Experiment gives AlN (P63mc) a = 3.112 Å (wurtzite, 300 K) and a density of 3.26 g/cm³ (wurtzite, 300 K). According to GGA-PBEsol, w-aluminum nitride has a unit cell dimension a of 3.114 Å, a unit-cell edge length c of 4.984 Å, a D_calc of 3.253 g/cc, a mean NN distance of 1.891 Å, a minimum first-shell coordination distance d_min of Al of 1.891 Å and a longest Al bond length in the first coordination shell of 1.904 Å.
Experimentally, unstrained GeTe (R3m) has a = 4.173, c = 10.691 Å (300 K, diffraction) and a density of 6.14 g/cm³. According to r2SCAN meta-GGA, α-germanium monotelluride [R3m] (under biaxial strain of +1.6% in the (0001) plane) has a unit cell dimension a of 4.254 Å, a unit-cell edge length c of 10.84 Å, a D_calc of 5.874 g/cc, a mean NN distance of 2.839 Å, a minimum first-shell coordination distance d_min of Ge of 2.839 Å and a longest Ge bond length in the first coordination shell of 3.289 Å.
Experiment gives Si2N2O (Cmc21) a = 8.871, b = 5.491, c = 4.85 Å (diffraction, on the paper's own axes). Experiment gives Si2N2O (orthorhombic, Cmc21) at ambient pressure a density of 2.81 g/cm³ (theoretical (full) density). According to GGA-PBEsol, disilicon dinitride oxide [Cmc21] (under 3 GPa pressure) has a unit cell dimension a of 8.870 Å, a lattice parameter b of 5.462 Å, a unit-cell edge length c of 4.830 Å, a D_calc of 2.844 g/cc, a mean NN distance of 1.666 Å and a minimum first-shell coordination distance d_min of O of 1.630 Å.
At the GGA-PBEsol level, Nb2WCN2 [P-6m2] shows a unit cell dimension a of 2.929 Å, a unit-cell edge length c of 8.579 Å, a D_calc of 10.68 g/cc and a mean NN distance of 2.181 Å.
According to GGA-PBEsol, VW3N4 [P-6m2] has a unit cell dimension a of 2.819 Å, a unit-cell edge length c of 11.23 Å, a D_calc of 14.15 g/cc and a mean NN distance of 2.136 Å.
According to GGA-PBEsol, AlBPSb [P3m1] has a unit cell dimension a of 3.753 Å, a unit-cell edge length c of 6.343 Å, a D_calc of 4.090 g/cc, a mean NN distance of 2.155 Å, a minimum first-shell coordination distance d_min of P of 1.987 Å and a longest P bond length in the first coordination shell of 1.987 Å.
Experimentally, TaC (Fm-3m) at ambient pressure has a = 4.456 Å. Experimentally, TaC (fcc, Fm-3m) at ambient pressure has a density of 14.5 g/cm³. According to GGA-PBEsol, rock-salt TaC [Fm-3m] (at 7.5 GPa) has a unit cell dimension a of 4.409 Å, a D_calc of 14.96 g/cc, a mean NN distance of 2.204 Å, a minimum first-shell coordination distance d_min of Ta of 2.204 Å, a longest Ta bond length in the first coordination shell of 2.204 Å and a relative change in volume ΔV/V0 of -2.063 %.
Measurements on PtS (P42/mmc) find a = 3.47, c = 6.12 Å (cooperite) and a density of 10.25 g/cm³. According to GGA-PBEsol, tetragonal platinum monosulfide has a unit cell dimension a of 3.470 Å, a unit-cell edge length c of 6.066 Å, a D_calc of 10.32 g/cc, a mean NN distance of 2.305 Å, a minimum first-shell coordination distance d_min of Pt of 2.305 Å and a longest Pt bond length in the first coordination shell of 2.305 Å.
When RbF (NaCl structure, Fm-3m) at ambient pressure is measured, the density is 3.844 g/cm³ (298 K, X-ray density, X-ray diffraction). When RbF (rock-salt, Fm-3m) at ambient pressure is measured, a = 5.651 Å. According to GGA-PBEsol, B1 rubidium fluoride (under 3 GPa pressure) has a unit cell dimension a of 5.453 Å, a D_calc of 4.280 g/cc, a mean NN distance of 2.726 Å, a minimum first-shell coordination distance d_min of F of 2.726 Å, a longest F bond length in the first coordination shell of 2.726 Å and a relative change in volume ΔV/V0 of -8.149 %.
According to GGA-PBEsol, Co2ZrSi2 [I4/mmm] (under 15 GPa pressure) has a unit cell dimension a of 3.623 Å, a unit-cell edge length c of 9.390 Å, a D_calc of 7.149 g/cc, a mean NN distance of 2.303 Å, a minimum first-shell coordination distance d_min of Co of 2.178 Å and a longest Co bond length in the first coordination shell of 2.178 Å.
As measured, SnTe (Fm-3m) has a = 6.298 Å (cubic) and a density of 6.45 g/cm³ (298 K). According to GGA-PBEsol, rock-salt SnTe [Fm-3m] has a unit cell dimension a of 6.278 Å, a D_calc of 6.612 g/cc and a mean NN distance of 3.139 Å.
According to GGA-PBEsol, ScInN2 [P3m1] has a unit cell dimension a of 3.536 Å, a unit-cell edge length c of 5.460 Å, a D_calc of 5.274 g/cc and a mean NN distance of 2.111 Å.
In the lab, ZrMo2 (Fd-3m) shows a = 7.59 Å (MgCu2 type, as-cast alloy) and a density of 8605 kg/m³ (C15 Laves, polycrystal, X-ray density). According to GGA-PBEsol, C15 ZrMo2 [Fd-3m] has a unit cell dimension a of 7.530 Å, a D_calc of 8.808 g/cc, a mean NN distance of 2.816 Å, a minimum first-shell coordination distance d_min of Mo of 2.662 Å and a longest Mo bond length in the first coordination shell of 2.662 Å.
As measured, TiN (Fm-3m) has a = 4.234 Å (rock salt (B1), powder, X-ray diffraction) and a density of 5.4 g/cm³ (cubic, 293 K). At the GGA-PBEsol level, rock salt titanium mononitride [Fm-3m] shows a unit cell dimension a of 4.206 Å, a D_calc of 5.522 g/cc, a mean NN distance of 2.103 Å and an average bond length from Ti to its 6 closest atoms of 2.103 Å.
When ZnSe (F-43m) is measured, the density is 5.27 g/cm³ (300 K). According to GGA-PBEsol, ZnSe [Cmc21] has a unit cell dimension a of 3.981 Å, a lattice parameter b of 6.891 Å, a unit-cell edge length c of 6.539 Å, a D_calc of 5.345 g/cc, a mean NN distance of 2.441 Å and an average bond length from Zn to its 4 closest atoms of 2.442 Å.
Experimentally, ScBO3 (R-3c) has a = 4.759, c = 15.321 Å and a density of 3.45 g/cm³ (calcite type). According to GGA-PBEsol, calcite-type scandium borate has a unit cell dimension a of 4.765 Å, a unit-cell edge length c of 15.22 Å, a D_calc of 3.455 g/cc and a mean NN distance of 1.531 Å.
When Sr2PdO3 (Immm) is measured, a = 3.531 Å (295 K, powder X-ray diffraction, on the paper's own axes) and the density is 6.06 g/cm³ (X-ray density, X-ray powder diffraction). According to GGA-PBEsol, Sr2PdO3 [Immm] has a unit cell dimension a of 3.521 Å, a lattice parameter b of 3.972 Å, a unit-cell edge length c of 12.71 Å, a D_calc of 6.161 g/cc and a mean NN distance of 2.157 Å.
At the GGA-PBEsol level, B2AsSb [R3m] (-1.5% uniaxial deformation along [0001]) shows a unit cell dimension a of 3.550 Å, a unit-cell edge length c of 17.13 Å, a D_calc of 5.817 g/cc, a mean NN distance of 2.105 Å, a minimum first-shell coordination distance d_min of Sb of 2.195 Å and a longest Sb bond length in the first coordination shell of 2.245 Å.
When CdGa2Se4 (I-4) is measured, a = 5.743, c = 10.73 Å (defect chalcopyrite, 298 K) and the density is 5.34 g/cm³ (thiogallate type (defect chalcopyrite)). At the GGA-PBEsol level, defect chalcopyrite CdGa2Se4 [I-4] shows a unit cell dimension a of 5.728 Å, a unit-cell edge length c of 10.78 Å, a D_calc of 5.330 g/cc and a mean NN distance of 2.453 Å.
Measurements on unstrained Ni2Ga3 (β', trigonal or hexagonal, P-3m1) find a = 4.054, c = 4.882 Å. According to GGA-PBEsol, Ni2Ga3 [P-3m1] (under biaxial strain of +1% in the (0001) plane) has a unit cell dimension a of 4.044 Å, a unit-cell edge length c of 4.837 Å, a D_calc of 7.918 g/cc, a mean NN distance of 2.419 Å, a minimum first-shell coordination distance d_min of Ga of 2.416 Å and a longest Ga bond length in the first coordination shell of 2.913 Å.
As measured, unstrained OsO2 (P42/mnm) has a density of 11.37 g/cm³ (294.55 K, brown form). As measured, unstrained OsO2 (tetragonal, P42/mnm) has a = 4.51, c = 3.19 Å. At the GGA-PBEsol level, OsO2 [P42/mnm] (+2% biaxial strain in the (001) plane) shows a unit cell dimension a of 4.543 Å, a unit-cell edge length c of 3.136 Å, a D_calc of 11.40 g/cc, a mean NN distance of 1.969 Å, a minimum first-shell coordination distance d_min of Os of 1.969 Å and a longest Os bond length in the first coordination shell of 2.001 Å.
In the lab, YPtSb (F-43m) at ambient pressure shows a = 6.532 Å (powder). According to GGA-PBEsol, half-Heusler yttrium platinum antimonide (under 0.5 GPa pressure) has a unit cell dimension a of 6.519 Å, a D_calc of 9.727 g/cc, a mean NN distance of 2.823 Å, a minimum first-shell coordination distance d_min of Y of 2.823 Å, a longest Y bond length in the first coordination shell of 2.823 Å and a relative change in volume ΔV/V0 of -0.435 %.
Measurements on PbSe (Fm-3m) find a = 6.122 Å (cubic) and a density of 8.3 g/cm³ (rock salt, 300 K). According to GGA-PBEsol, rock salt lead(II) selenide has a unit cell dimension a of 6.101 Å, a D_calc of 8.371 g/cc, a mean NN distance of 3.050 Å and an average bond length from Se to its 6 closest atoms of 3.050 Å.
At the GGA-PBEsol level, AlBAs2 [P-4m2] (+2% biaxial strain in the (001) plane) shows a unit cell dimension a of 3.715 Å, a unit-cell edge length c of 5.342 Å, a D_calc of 4.227 g/cc, a mean NN distance of 2.234 Å, a minimum first-shell coordination distance d_min of Al of 2.413 Å and a longest Al bond length in the first coordination shell of 2.413 Å.
When NaRhO2 (R-3m) is measured, a = 3.097, c = 15.527 Å (diffraction). At the GGA-PBEsol level, O3-NaRhO2 shows a unit cell dimension a of 3.126 Å, a unit-cell edge length c of 15.28 Å, a D_calc of 6.083 g/cc, a mean NN distance of 2.142 Å, a minimum first-shell coordination distance d_min of O of 2.063 Å and a longest O bond length in the first coordination shell of 2.063 Å.
At the GGA-PBEsol level, GaBPSb [P3m1] (+3% biaxial strain in the (0001) plane) shows a unit cell dimension a of 3.854 Å, a unit-cell edge length c of 6.229 Å, a D_calc of 4.834 g/cc, a mean NN distance of 2.178 Å, a minimum first-shell coordination distance d_min of Ga of 2.375 Å and a longest Ga bond length in the first coordination shell of 2.375 Å.
Measurements on CuGaO2 (R-3m) at ambient pressure find a density of 6.034 g/cm³ (X-ray). Measurements on CuGaO2 (delafossite, R-3m) at ambient pressure find a = 2.98 Å. According to GGA-PBEsol, delafossite copper gallium oxide (under 20 GPa pressure) has a unit cell dimension a of 2.843 Å, a unit-cell edge length c of 16.93 Å, a D_calc of 6.947 g/cc, a mean NN distance of 1.834 Å, a minimum first-shell coordination distance d_min of O of 1.801 Å and a longest O bond length in the first coordination shell of 1.933 Å.
In the lab, Sr2NBr (R-3m) shows a = 3.932, c = 21.838 Å (diffraction). According to GGA-PBEsol, strontium nitride bromide [R-3m] has a unit cell dimension a of 3.892 Å, a unit-cell edge length c of 21.83 Å, a D_calc of 4.681 g/cc and a mean NN distance of 2.764 Å.
Experiment gives ZnS (cubic, F-43m) at ambient pressure a = 5.41 Å (300 K) and a density of 4.087 g/cm³ (298 K). According to GGA-PBEsol, zinc blende ZnS [F-43m] (under 7.5 GPa pressure) has a unit cell dimension a of 5.213 Å, a D_calc of 4.569 g/cc, a mean NN distance of 2.257 Å, a minimum first-shell coordination distance d_min of S of 2.257 Å, a longest S bond length in the first coordination shell of 2.257 Å and a relative change in volume ΔV/V0 of -7.540 %.
According to GGA-PBEsol, LaYO3 [P3m1] (at 3 GPa) has a unit cell dimension a of 3.763 Å, a unit-cell edge length c of 5.831 Å, a D_calc of 6.405 g/cc, a mean NN distance of 2.296 Å, a minimum first-shell coordination distance d_min of Y of 2.192 Å and a longest Y bond length in the first coordination shell of 2.218 Å.
According to GGA-PBEsol, TiCuAl2 [P4/mmm] has a unit cell dimension a of 2.848 Å, a unit-cell edge length c of 7.044 Å, a D_calc of 4.807 g/cc and a mean NN distance of 2.620 Å.
In experiments on CaHg (Pm-3m), a = 3.758 Å (CsCl type). At the GGA-PBEsol level, CsCl-type CaHg shows a unit cell dimension a of 3.718 Å, a D_calc of 7.774 g/cc and a mean NN distance of 3.220 Å.